Simulation summary

Calculations on a neutral Ag vacancy (next to 3 Ag, 1 S and 2 Te) in Ag2TeS (space group Pc) (32-atom cell) with HSE06 yield a theoretical widest gap near the Fermi level of 0.922 eV and a theoretical gap between filled and empty levels of 0.000 eV.

With LDA, we obtain for chlorine incorporated on the selenium sublattice (3-fold site) in gamma-Sr$_2$GeSe$_4$ (1 in every 16 substituted) (remark: doubtful) a theoretical widest gap near the Fermi level of 0.815 eV. As measured, undoped Sr2GeSe4 (Ama2) has a band gap of 2.0 eV (optical).

With PBEsol, we obtain for Ga substituting for Sn in Mg2Sn2PAs3 (space group C2) (1 in 8) a theoretical widest gap near the Fermi level of 0.715 eV and a theoretical gap between filled and empty levels of 0.000 eV.

Calculations on In substituting for Cd (site 5 of 6) in Cd2SSe (space group Pmm2) (1 in 16) with HSE06 yield a theoretical widest gap near the Fermi level of 1.376 eV and a theoretical gap between filled and empty levels of 0.000 eV.

With HSE06, we obtain for Sb substituting for P in GaPO2S2 (space group P1) (1 in 6) a theoretical widest gap near the Fermi level of 3.392 eV and a theoretical gap between filled and empty levels of 3.392 eV.

Calculations on Ge substituting for O (site 3 of 3) in CaV2O6 (space group C2/m) (1 in 18) with r2SCANh (remark: doubtful) yield a theoretical widest gap near the Fermi level of 1.827 eV.

Calculations on Zr substituting for Mg in antifluorite Mg2Ge (space group Fm-3m) (1 in 16) with r2SCAN (remark: doubtful: the moment doesn't fit the electron count, so bands are partly filled on this k-mesh) yield a theoretical widest gap near the Fermi level of 0.470 eV and a theoretical gap between filled and empty levels of 0.000 eV. Measurements on undoped Mg2Ge (antifluorite, Fm-3m) find a band gap of 0.54 eV (298 K).

Calculations on K$_2$BaThS$_4$ (space group P2/m) with DD-r2SCANH yield a theoretical widest gap near the Fermi level of 4.146 eV and a theoretical gap between filled and empty levels of 4.146 eV.